Calculated properties

LaIn2BiSe4 [No. 10], point defect S_Se (next to 2 Bi, 3 In and 1 La), on 1 of 16 sublattice sites by HSE06 (remark: doubtful: it includes the strain energy of another functional's geometry) -> substitutional energy 0.0 eV
Hf2Ti3Rh [No. 166], point defect Hf_Rh^0, supercell size: 24 atoms by HSE06 -> density of states within about 0.4 eV of the Fermi energy 0.887 states/eV per atom
BaCuBiTe3 [No. 2], point defect Sb_Bi, on 1 of 6 sublattice sites by HSE06 -> computed maximum bandgap in the neighbourhood of the Fermi energy 1.150 eV, computed energy gap between occupied and unoccupied states 1.150 eV
Ni2AuSn4 (11-20) surface [No. 166], film thickness 10.5 Å by r²SCAN+rVV10 -> surface energy σ 1.1 J m⁻²
Ti2Ir2In [No. 127] by mBEEF -> density of states within about 0.4 eV of the Fermi energy 0.621 states/eV per atom
VPdTe4 [No. 8], ultrathin sheet, 2 layers thick by HSE06+D3(BJ) (remark: doubtful) -> E_vac − EF 4.8 eV
FeNi3P2 [C2/c] by PBEsol (remark: doubtful: it relaxed to a cell whose proportions differ from the given one's by over 8%; without LO-TO splitting) -> highest optical phonon frequency at Γ 502 1/cm
Nb4InGaC2 [P-6m2] by r2SCAN -> cell parameter a 3.160 Å, c 14.00 Å
Y2ZnGa3 (11-20) surface [No. 156], film thickness 8.7 Å by HSE06 -> computed electronic band gap 0.0 eV
PdNiSi2 [No. 11] by PBEsol -> cell volume per atom 13 Å^3/atom
MnSb2S4 [No. 2], point defect Se_S (site 4 of 4), on 1 of 16 sublattice sites by LDA (remark: not the ground state) -> total spin magnetic moment of the cell 20 μB, maximum local spin moment 4.084 μB
La3Ag2Zn [P4/mmm], (101) surface, 10.6 Å film by HSE06 -> computed electronic band gap 0.0 eV
Ti2TaNbC4 [P4mm], (110) surface, 4.4 Å film by r²SCAN+SOC -> density of states within about 0.2 eV of the Fermi energy 0.359 states/eV per atom
marcasite-type osmium ditelluride (010) surface, film thickness 12.8 Å by r2SCAN -> IP 4.8 eV
ScZrN [No. 156], point defect C_N, on 1 of 9 sublattice sites by rVV10 -> density of states within about 0.4 eV of the Fermi energy 0.791 states/eV per atom
Mg2PdSn2 (001) surface [No. 141], film thickness 9.8 Å by r²SCAN+rVV10 -> E_vac − EF 4.0 eV
AuInTe4 [No. 2] by HSE12s (remark: doubtful) -> density of states within about 0.4 eV of the Fermi energy 0.193 states/eV per atom
Pt2NiGe4 (11-20) surface [No. 166], film thickness 9.8 Å by HSE06 -> density of states within about 0.2 eV of the Fermi energy 0.356 states/eV per atom
BaP2O4H4 [Ccce] by r²SCAN+D3(BJ) -> cell parameter a 6.265 Å, b lattice parameter 15.04 Å, c 6.135 Å [experimental value: a = 6.239, b = 15.584, c = 6.173 Å (296 K, diffraction, on the paper's own axes)]
CoNi2Cu [No. 123] by EAM (force field) -> cell volume per atom 11 Å^3/atom
BaZn3Ga (100) surface [No. 107], film thickness 6.7 Å by BEEF-vdW (remark: doubtful: it includes the strain energy of another functional's geometry) -> surface energy σ 0.7 J m⁻²
BeZnS2 [Pna21] by SCAN+rVV10 -> hole effective mass (harmonic mean over directions) 0.577 m_e
Sc4AgZn [P4/mmm], Cd substituting for Zn, 1 in 4 by HISS -> density of states within about 0.4 eV of the Fermi energy 0.936 states/eV per atom
Ti7Ni3 (10-10) surface [No. 186], film thickness 13.5 Å by SevenNet-l3i5 (machine-learned potential) -> surface energy σ 1.2 J m⁻²